Calculated properties

According to r²SCAN, Ba<sub>3</sub>SrGe<sub>2</sub> [P-62m, No. 189] has a crystallographic density D<sub>x</sub> of 4.76 g/cm3, an energy above the convex hull of competing phases of 37 meV per atom, a cohesive energy E<sub>c</sub> of 3.23 eV per atom and a DOS at E<sub>F</sub> of 0.02 per eV per atom.
At the HSE level, K2NaSc9In6Se18 [Cmcm] shows a calculated band gap with SOC of 1.05 eV.
According to r2SCAN+rVV10, RbGaSe<sub>3</sub> [R-3, No. 148] has a magnetic moment per atom of 0.00 μB per atom.
At the r2SCAN+rVV10 level, Ba<sub>3</sub>InAs<sub>3</sub> [Pnma, No. 62] shows a mean atomic volume of 33.3 Å3/atom. Experiment gives it a volume of 32.86 Å³/atom (diffraction).
According to r2SCAN+rVV10, a (0001) slab of ScGeSe<sub>3</sub> [P-31m, No. 162] has a specific surface energy of 0.14 J/m².
According to r²SCAN, hexagonal Laves phase zirconium dialuminide has a mean E<sub>vac</sub> for a set of vacancies of 1.93 eV.
According to HSE, Ge<sub>2</sub>TeS [P6<sub>3</sub>mc, No. 186] has a calculated E<sub>g</sub> (direct) of 1.36 eV and a calculated band gap with SOC of 0.72 eV.
At the r2SCAN+rVV10 level, RePt<sub>3</sub> [R-3m, No. 166] shows a magnetic moment per atom of 0.00 μB per atom.
At the r²SCAN level, the (101) surface of PdAl16Ti7O40 [Pmm2] shows a specific surface energy of 1.08 J/m².
At the r2SCAN+rVV10 level, a (010) slab of AgZnInTe<sub>3</sub> [Cm, No. 8] shows an E<sub>vac</sub> − E<sub>CBM</sub> (semilocal DFT) of 4.38 eV and a semi-local DFT ionization potential (IP) of 4.95 eV.
According to r²SCAN, Rb2Hf9N12 [P31m] has a mean atomic volume of 14.4 Å3/atom.
At the r2SCAN+U level, KMo<sub>2</sub>(PO<sub>4</sub>)<sub>3</sub> [P2<sub>1</sub>2<sub>1</sub>2<sub>1</sub>, No. 19] shows a mean atomic volume of 13.9 Å3/atom.